First-principles data

Calculations on RuRhPtAl₃ in Amm2 (+3% isotropic strain within the (001) plane) with PET-OMAD-S (machine-learned potential) yield a frequency of the lowest Γ-point optical mode (negative values denote imaginary frequencies) of 105.7 1/cm. Calculations on AgHg₂GaO₄ in I4̄2m with vdW-DF-cx (remark: doubtful: it relaxed to a cell whose proportions differ from the given one's by over 8%) yield a volume of 15.3 Å³ per atom. With LDA, we obtain for SrIrGe₃ in I4mm a ΔHf of -0.61 eV/atom. With mBEEF, we obtain for CdSiS₃ in R3̄ a volume of 19.2 Å³ per atom. With PET-OMAD-S (machine-learned potential), we obtain for BaMgGa₃ in F222 a volume of 23.1 Å³ per atom. Calculations on La₃As₂S in P3̄m1 with MACE-MPA-0 (machine-learned potential) yield a volume of 28.2 Å³ per atom. Calculations on IrNi₂InB in P4/mmm with GGA-PBEsol yield a second-order elastic constant C33 of 473.0 GPa, a second-order elastic constant C44 of 24.75 GPa, a Drude plasma energy ħω_p averaged over directions of 4.008 eV, a basal-plane Drude plasma energy ħω_p of 4.139 eV, a ħω_p,c of 3.733 eV and a direction-averaged ρλ of 12.21 10⁻¹⁶ Ω m². Calculations on La2Ir in P-3m1 with rev-vdW-DF2 yield a frequency of the lowest Γ-point optical mode (negative values denote imaginary frequencies) of 81.77 1/cm. With r²SCAN, we obtain for Co₁₀SiGe in Imm2 a ρ of 8.746 g/cc, a mean distance to the closest neighbouring atom of 2.457 angstrom, an a-axis lattice constant of 7.453 angstrom, a b-axis lattice constant of 8.170 angstrom, a unit cell dimension c of 4.303 angstrom and a mean interatomic distance between silicon and its 12 nearest neighbouring atoms of 2.468 angstrom. Calculations on ZnCd₄SSe₄ in Imm2 with HSE yield a calculated band-gap energy of 1.62 eV. With HSE, we obtain for Ti₃Mo₂Si₂C₇ in R3m (-1.5% isotropic strain within the (0001) plane) a calculated band-gap energy of 0.00 eV. Calculations on Hf₂Ni₂Sn in Cmmm with PET-OMat-S (machine-learned potential) yield a polycrystalline shear modulus in the Voigt-Reuss-Hill approximation of 62.26 GPa, a Young's modulus E in the Hill approximation of 160.3 GPa, a ν_VRH of 0.287, a longitudinal sound velocity vl (polycrystalline) of 4.299 km/s, a S-wave velocity of the polycrystalline material of 2.348 km/s and a θD from elastic constants of 300.6 K. Calculations on BaPdP in P63/mmc with r²SCAN yield a ρ of 6.234 g/cc, a mean distance to the closest neighbouring atom of 2.755 angstrom, an a-axis lattice constant of 4.209 angstrom, a unit cell dimension c of 9.540 angstrom and a mean Pd-site bond distance (CN = 3) of 2.430 angstrom. With LAK, we obtain for Sc₃In₃GaN₇ in R3m a calculated band-gap energy of 1.30 eV. With GGA-PBEsol, we obtain for Sr2LaTaO6 in R-3 an effective mass of electrons of 0.68 m_0. Calculations on SnSiS₄ in I4̄ with PET-OMAD-S (machine-learned potential) yield a K0 of 19 GPa. With AM05, we obtain for Sc₃PtGa₂Al₃ in P6̄2m an electronic density of states near the Fermi level (within about 0.2 eV) of 0.267 states/eV per atom. With MACE-MPA-0 (machine-learned potential), we obtain for In3Al3N2As4 in P3m1 (remark: doubtful: the cell is unstable against strain in DFT) a second-order elastic constant C11 of -8.23 GPa, a second-order elastic constant C12 of 155.1 GPa, a second-order elastic constant C13 of 55.19 GPa, a second-order elastic constant C33 of 152.2 GPa and a second-order elastic constant C44 of 16.76 GPa. With MACE-MPA-0 (machine-learned potential), we obtain for In₂Ga₂S₅Se in C2 (uniaxially strained by -4.5% along [100]) a volume of 21.1 Å³ per atom. Calculations on Hf6Mn3Ni2Ir in Immm with GGA-PBEsol yield an electronic density of states near the Fermi level (within about 0.4 eV) of 0.690 states/eV per atom, a polycrystalline shear modulus in the Voigt-Reuss-Hill approximation of 73.21 GPa, a Young's modulus E in the Hill approximation of 193.9 GPa, a max. Γ phonon freq. (computed cell) of 221.2 1/cm, an enthalpy of mixing ΔH_mix from the Fm3̄m end members Hf₂MnIr and Hf₂MnNi of 8.419 meV atom⁻¹ and a ν_VRH of 0.324. With HISS+SOC, we obtain for AgIn₃P₂Te₂ in P4̄m2 a calculated minimum direct energy gap of 0.961 eV and a mh* (harmonic average over directions) of 0.190 m_0. Calculations on Ca₄SSe₃ in Pmmm with GGA-PBEsol yield a frequency of the lowest Γ-point optical mode (negative values denote imaginary frequencies) of 86.49 1/cm, an orientation-averaged phonon thermal conductivity at 300 K of 10.10 W m⁻¹ K⁻¹ and a Tr(κL)/3 at 300 K with zero isotopic mass variance of 10.59 W m⁻¹ K⁻¹. Calculations on Ti₂Pd₂Cu₂InAl in P4̄m2 with GGA-PBEsol yield a volume of 14.7 Å³ per atom. With vdW-DF2, we obtain for Na₂PbOTe in P4/mmm a ΔHf of -1.17 eV/atom. In the lab, unstrained BeO (P42/mnm) shows a volume of 6.97 Å³/atom (diffraction). Calculations on BeO in P4₂/mnm (+2.4% isotropic strain within the (001) plane) with r2SCAN+rVV10 yield a volume of 7.4 Å³ per atom. Calculations on Mo2P3 in P-6m2 (+1.5% biaxial strain in the (0001) plane) with PET-MAD-S 1.6 (machine-learned potential) (remark: without LO-TO splitting) yield a highest phonon wavenumber at q = 0 (without LO–TO splitting) of 546 1/cm. Calculations on LaFeCo₂ in C2/m with r²SCAN yield a net spin moment of 1.17 μB per atom. With r²SCAN, we obtain for PtTe3 in P4/mmm a ρ of 9.240 g/cc, a mean distance to the closest neighbouring atom of 2.921 angstrom, an a-axis lattice constant of 4.216 angstrom, a unit cell dimension c of 5.842 angstrom and a mean Pt-site bond distance (CN = 6) of 2.961 angstrom. With AM05, we obtain for InGeSb₂ in R3̄m a volume of 25.9 Å³ per atom. Calculations on TiSiC2 in R3m with r²SCAN yield a ΔHf of -0.23 eV/atom. With SCAN0, we obtain for KLaSTe in R3m a calculated band-gap energy of 3.25 eV. Calculations on SrAuAs in P6₃/mmc with r²SCAN yield a second-order elastic constant C44 of 28.35 GPa, a ν_VRH of 0.258, a longitudinal sound velocity vl (polycrystalline) of 3.748 km/s, a S-wave velocity of the polycrystalline material of 2.142 km/s and a θD from elastic constants of 242.9 K.